Computed values

Crystal  Space group  System  Functional  Result  experiment
rhombohedral Nb₄Te₃  No. 166  cell parameters taken from Bi₄Te₃  DFT-LDA  calculated band-gap energy 0.0 eV  -
rhombohedral Bi₄Te₂Se  No. 166  -  GFN1-xTB (tight binding)  elastic stiffness constant C44 70.22 GPa  -
orthorhombic Ga₂AlAs₃  No. 44  biaxial ε_∥ = +0.8%, (001) plane  PET-OMat-S (machine-learned potential)  strain-induced change in total energy 0.977 meV/atom; mean biaxial stress (tension positive) 0.814 GPa  -
SnSi2O6  C222  -  PET-OMat-S (machine-learned potential)  volume per atom 17 Å3/atom  -
Pb2SeTe  R-3m  -  optB88-vdW  calculated lowest direct band-gap energy E_dir 0.633 eV  PbSe0.5Te0.5 (alloy, Fm-3m): band gap 0.3 eV (300 K, optical gap)
CoPd  P3m1  -1% biaxial strain in the (11-20) plane  SevenNet-0 (machine-learned potential)  volume per atom 13 Å3/atom  -
trigonal CoNiIn  No. 156  -  DFT (PBEsol)  volume per atom 13 Å3/atom  -
rhombohedral CuInF₄  No. 166  -  DFT (PBE)  enthalpy of formation -1.8 eV atom⁻¹  -